First-principles data

r2SCAN+rVV10 run on CH₈N₄O₄Te [P1̄, #2] finished: electron effective mass m* = 0.97 m₀
HSE06 hybrid DFT run on Ba2SrAlO [P4/mmm], on the lattice of Ba2SrInO finished: bulk modulus B0 = 32 GPa
MS1 run on Co₂NbNiSi₅ [P3m1, #156], +1% [11̄00] uniaxial strain finished: N(E) within ~0.2 eV of EF = 0.220 states/eV per atom
DFT-LDA run on In8As7Sb [P-4m2] finished: volume = 28 Å³ per atom
AK13 run on BaNiO₂ [Cmcm, #63], biaxial ε∥ = +2.4%, (100) plane (remark: doubtful) finished: harmonic mean of the directional hole effective masses = 1.911 m₀
PET-MAD-S 1.6 (machine-learned potential) run on IRb [R3m, #160] finished: volume = 51 Å³ per atom; vs lab value: IRb (Fm-3m): volume = 49.47 Å³/atom (diffraction)
GFN1-xTB (tight binding) run on GeSi₃Sn₄ [P3m1, #156], pressurized to 2 GPa finished: volume = 26 Å³ per atom
r2SCAN meta-GGA run on ZnNbF6 [Fm-3m], -1.5% biaxial strain in the (001) plane finished: crystallographic density Dx = 3.639 g cm⁻³, average nearest-neighbor distance ⟨dNN⟩ = 1.969 Å, shortest Zn–neighbor distance in the first coordination shell = 1.968 Å, maximum distance from Zn to its first-shell neighbors = 2.038 Å, lattice strain Δd/d0 of the (001) planes = 0.607 %
DFT-LDA run on HfSn₂Te₆ [C2/m, #12], -1% [001] uniaxial strain (remark: doubtful) finished: N(E) within ~0.2 eV of EF = 0.524 states/eV per atom
DFT-LDA run on In₃PtSn₂Sr₃ [P6̄2m, #189] (remark: doubtful: it includes the strain energy of another functional's geometry) finished: formation energy from the elements = -0.7 eV/atom
vdW-DF2 run on Al₄Co₅Cu [P4/mmm, #123], pressurized to 5 GPa finished: N(E) within ~0.2 eV of EF = 0.637 states/eV per atom, largest on-site spin moment = 0.000 μ_B
GGA-PBEsol run on Al2PAs [R-3m], on the lattice of Ga2PAs finished: GH = 37.25 GPa, polycrystalline Young's modulus (Hill) = 97.25 GPa, elastic modulus C11 = 139.7 GPa, elastic modulus C12 = 55.87 GPa, elastic modulus C13 = 47.29 GPa
r2SCAN meta-GGA run on MnAu3Mg [P21/m] finished: net magnetization = 0.9 μ_B/atom
DFT-LDA run on C₁₂H₁₆Cl₂AgN₄O₈ [P1̄, #2] finished: formation energy from the elements = -0.2 eV/atom
HSE12 run on CaHfS₃ [R3̄, #148] finished: photon energy at which the absorption coefficient reaches 10 μm⁻¹ = 3.791 eV, reflectance at 589 nm = 18.42 %, refractive index at 589 nm = 2.503, extinction coefficient k at 589 nm = 0.000, refractive index at 193 nm = 2.284, extinction coefficient k at 193 nm = 1.175
GGA-PBEsol run on Be₃Se₅TeZn₃ [P3m1, #156] finished: formation energy from the elements = -0.6 eV/atom
GGA-PBEsol run on GaH₆Sb [Fm3̄m, #225] finished: N(E) within ~0.2 eV of EF = 0.114 states/eV per atom
GGA-PBEsol run on InMn₂Pd₄Sn [R3̄m, #166], FM finished: lattice constant a = 4.466 Å, cell length c = 21.87 Å, crystallographic density Dx = 10.14 g cm⁻³, average nearest-neighbor distance ⟨dNN⟩ = 2.723 Å
rVV10 run on C₂H₈ClN₅O [P1̄, #2], -3% [001] uniaxial strain finished: energy relative to the unstrained structure = 1.091 meV per atom, longitudinal stress in uniaxial tension (+) or compression (−) = -1.153 GPa
LDA (VWN) run on Co₂W [Fd3̄m, #227], treated as non-magnetic finished: N(E) within ~0.2 eV of EF = 1.650 states/eV per atom
MACE-MPA-0 (machine-learned potential) run on InMn₂Pt [F4̄3m, #216] finished: bulk modulus B0 = 129 GPa
PET-MAD-S 1.6 (machine-learned potential) run on Ag₂O₂Pd [Immm, #71] (remark: without LO-TO splitting) finished: highest Γ-point phonon frequency = 501 1/cm
HSE06 hybrid DFT run on RbReO3Cl [P21/m] finished: net magnetization = 0.2 μ_B/atom
GGA-PBEsol run on CsRbRuCl4Br2 [I-4m2] finished: volume = 29 Å³ per atom